Q: What does LDA give for Sb substituting for S in a sheet of HfS2 (12.5% Sb)?
A: The work function is 5.7 eV.

Q: What does vdW-DF-cx give for a (311) film of AuGe2 (roughly 8 angstroms thick)?
A: The work function is 4.6 eV.

Task: estimate the PBE result for a sheet of hexagonal NbS2 (space group P6_3/mmc, no. 194) (1L nanosheet).
Answer: work function 6.1 eV

Q: What does PBE+D3(BJ) give for a sheet of α-AgF2 (2 layers thick)?
A: The work function is 6.9 eV.

Task: estimate the LDA result for the (110) face of tetragonal V2MnFe (space group P4/mmm, no. 123) (film 8.0 angstroms in thickness) (remark: doubtful).
Answer: work function 5.0 eV

Task: estimate the LDA result for the (101) face of tetragonal CoNiSi4 (space group P4/mmm, no. 123) (film 9.3 angstroms in thickness).
Answer: work function 5.2 eV

Task: estimate the PBE result for the (110) surface of half-Heusler NiMnSb (space group F-43m) (8.4 Å film).
Answer: work function 4.4 eV

Q: What does PBEsol give for the P_S defect in a sheet of Nb2CS2 (12.5% P doping) (remark: doubtful)?
A: The work function is 5.9 eV.

Task: estimate the PBE result for the (010) face of orthorhombic TaNb (space group Cmmm, no. 65) (film 11.6 angstroms in thickness).
Answer: work function 4.6 eV

Q: What does r2SCAN give for a (001) film of PtAl (about 7 Å thick, with Ge for the outermost Al)?
A: The work function is 4.7 eV.

Task: estimate the LDA result for a sheet of rhombohedral MoSeTe (space group R3m, no. 160) (4 layers thick) (remark: doubtful).
Answer: work function 5.6 eV

Task: estimate the PBEsol result for the (101) face of tetragonal EuFe2As2 (space group I4/mmm, no. 139) (film 7.4 angstroms in thickness).
Answer: work function 4.5 eV

Task: estimate the PBE result for the (110) surface of α-MoSi2 (space group I4/mmm) (11.4 Å film).
Answer: work function 4.2 eV
Measurements on MoSi2 (I4/mmm) find a work function of 4.5 eV (approximate mid-value of reported values).

Task: estimate the PBEsol result for the (100) face of tetragonal CuSnO2 (space group P4/nmm, no. 129) (film 5.7 angstroms in thickness).
Answer: work function 4.8 eV

Task: estimate the PBEsol result for the (010) face of orthorhombic TiNbSi4 (space group Amm2, no. 38) (film 5.3 angstroms in thickness).
Answer: work function 4.6 eV

Q: What does LDA give for the (10-10) face of hexagonal HfN (space group P6_3/mmc, no. 194) (film 10.8 angstroms in thickness)?
A: The work function is 4.0 eV.
Experiment gives HfN (Fm-3m) a work function of 3.7 eV.

Q: What does PBEsol give for the (010) face of eta-AuSn4 (space group Ccce, no. 68) (film 11.8 angstroms in thickness)?
A: The work function is 4.1 eV.

Q: What does PBEsol give for the (11-20) face of rhombohedral Sn2SeTe (space group R-3m, no. 166) (film 6.5 angstroms in thickness)?
A: The work function is 4.3 eV.

Q: What does WC give for the (0001) face of corundum-type V2O3 (space group R-3c, no. 167) (film 4.8 angstroms in thickness)?
A: The work function is 2.7 eV.
Experimentally, V2O3 (R-3c) has a work function of 4.9 eV (photoemission spectroscopy).

Task: estimate the PBE result for a neutral Te vacancy in a sheet of HfSTe (under +2.4% of biaxial strain in its plane, 36-atom cell) (remark: doubtful).
Answer: work function 4.5 eV

Task: estimate the PBEsol result for a (110) film of LaC2 (roughly 14 angstroms thick).
Answer: work function 2.4 eV

Task: estimate the PBEsol result for the (100) face of monoclinic Fe3Ni2 (space group C2/m, no. 12) (film 11.3 angstroms in thickness).
Answer: work function 4.8 eV

Task: estimate the PBEsol result for the (11-20) surface of Y2C electride (space group R-3m) (10.7 Å film).
Answer: work function 2.8 eV
When Y2C (R-3m) is measured, the work function is 2.9 eV (polycrystal, photoelectron spectroscopy).

Q: What does PBE give for the (11-20) face of rhombohedral Bi4Te2Se (space group R-3m, no. 166) (film 11.0 angstroms in thickness)?
A: The work function is 4.1 eV.